LiMoO2(PO4) (P21/c): calculated and measured properties

Volume. Calculations give 12.47 Å³/atom with r²SCAN. Experiment gives 12.47 Å³/atom (293 K, diffraction).